DFT (PBEsol) run on Cr5Rh (P4/mmm) (remark: doubtful) finished: elastic constant C13 = 183.5 GPa, elastic constant C33 = 383.9 GPa, elastic constant C44 = 109.8 GPa, max. atomic spin moment m_s = 0.995 μB, Poisson's ratio (Voigt–Reuss–Hill average) = 0.287, polycrystalline P-wave velocity = 6.513 km s⁻¹
MS-PBEl run on Mn2HfWO8 (Cmmm, no. 65) finished: calculated energy band gap = 0.7 eV
DFT (r2SCAN) run on InSc3N4 (R3m) finished: crystallographic density D_x = 4.282 g/cm3, mean distance to the closest neighbouring atom = 2.113 Å, unit cell dimension a = 3.482 Å, c = 33.88 Å, average distance from the Sc site to its 4 nearest neighbors = 2.116 Å
r2SCAN+D3(BJ) run on ordered HfS1.5Te0.5 (C2/m, no. 12), +1% [010] uniaxial strain finished: longest Hf bond length in the first coordination shell = 2.558 Å, mean strain normal to the load axis = -0.196 %
r2SCAN+SOC run on Co7Sn (Fm-3m, no. 225) finished: max. atomic spin moment m_s = 1.873 μB, largest absolute orbital contribution to an atom's magnetic moment = 0.074 μB
GAM run on FeTi2Ge2 (P4/mbm, no. 127) (remark: doubtful: it relaxed to a cell whose proportions differ from the given one's by over 8%) finished: N(E) within ~0.2 eV of E_F = 0.540 states/eV per atom, spin polarisation in the vicinity of the Fermi level = -0.80 %, max. atomic spin moment m_s = 2.615 μB
mBJ run on Rb4ZnCdSiSn (Cm, no. 8) finished: hole effective mass m_h* harmonically averaged over directions = 1.592 mₑ
DFT (r2SCAN) run on alpha-Ga4GeO8 (C2/m), +1.5% uniaxial strain along [010] finished: atomic volume = 11 Å³ per atom; vs experiment: unstrained Ga4GeO8 (C2/m): volume 10.84 Å³/atom (diffraction)